Simulation summary

orthorhombic In4N3As (Pmm2, no. 25) | HSEsol | computed E_gap: 0.00 eV
FeB (P-6m2) | LDA | average DOS within approximately ±0.2 eV of the Fermi level: 0.421 states/eV per atom | average Fermi velocity: 3.772 10⁵ m/s
tetragonal Ag3CuCl4 (I-42m, no. 121), (100) in-plane biaxial strain of +2.4% | GGA-PBEsol | lowest zone-center optical phonon frequency (negative if imaginary): -25.50 1/cm
CaInAlCl6 (P312) | optPBE-vdW | formation energy from the elements: -1.90 eV atom⁻¹
tetragonal trilithium niobate (I4/mmm, no. 139) | GGA-PBEsol | atomic volume: 8.9 Å³/atom; vs experiment: Li3NbO4 (C2/m): volume = 9.48 Å³/atom (300 K, diffraction)
trigonal KLiCdO2 (P3m1, no. 156) | PET-MAD-S 1.6 (machine-learned potential) | lowest zone-center optical phonon frequency (negative if imaginary): 101.4 1/cm | average lattice thermal conductivity at 300 K: 3.396 W/mK | lattice contribution to the thermal conductivity normal to the c axis at 300 K: 3.765 W/mK | c-axis lattice thermal conductivity at 300 K: 2.659 W/mK | mean phonon thermal conductivity κph at 300 K, excluding phonon-isotope scattering: 3.425 W/mK
trigonal Sc3Zn2Ga (P-3m1, no. 164), (0001) in-plane biaxial strain of -0.8% | r²SCAN | average DOS within approximately ±0.2 eV of the Fermi level: 0.673 states/eV per atom | energy difference ΔE with respect to the unstrained lattice: 1.621 meV/atom | half-trace of the in-plane stress tensor (compression negative): -1.741 GPa
monoclinic La2YCl3 (C2/m, no. 12) | HSE06+D3(BJ) | average DOS within approximately ±0.4 eV of the Fermi level: 0.470 states/eV per atom | maximum phonon frequency at Γ (simulation cell): 274.9 1/cm
tetragonal MoPt2Al (P4/mmm, no. 123) | HSE | elastic stiffness constant C13: 214.0 GPa | elastic stiffness constant C33: 342.2 GPa | elastic stiffness constant C44: 104.9 GPa | Poisson's ratio (Voigt–Reuss–Hill average): 0.322 | polycrystalline longitudinal elastic wave velocity vl: 5.185 km s⁻¹ | vt (polycrystal): 2.658 km s⁻¹
rhombohedral TiNb2C2 (R-3m, no. 166) | BEEF-vdW | average DOS within approximately ±0.2 eV of the Fermi level: 0.292 states/eV per atom
tetragonal CeFe2Si2 (I4/mmm, no. 139) | GGA-PBEsol | average DOS within approximately ±0.2 eV of the Fermi level: 1.102 states/eV per atom
Pb2Sn2SeTe3 (R3m), +0.5% biaxial strain in the (0001) plane | r²SCAN (remark: doubtful: the cells may differ in a second way, such as a distortion that only some of them made, so their differences needn't come from the stated change; without LO-TO splitting) | top zone-centre optical mode: 137 1/cm
tetragonal GaB2N2P (I-4m2, no. 119) | GGA-PBEsol | lowest zone-center optical phonon frequency (negative if imaginary): 221.3 1/cm
rhombohedral InGa3AlSb5 (R3m, no. 160), (0001) in-plane biaxial strain of -1% | r²SCAN | lowest zone-center optical phonon frequency (negative if imaginary): 30.50 1/cm
In2S3 (C2/m), +3% biaxial strain in the (001) plane | GGA-PBEsol | atomic volume: 23.8 Å³/atom; vs experiment: unstrained In2S3 (R-3c): volume = 21.83 Å³/atom (diffraction)
tetragonal CaSr3S4 (P4/mmm, no. 123) | rSCAN (remark: doubtful) | conduction-band effective mass: 0.42 m₀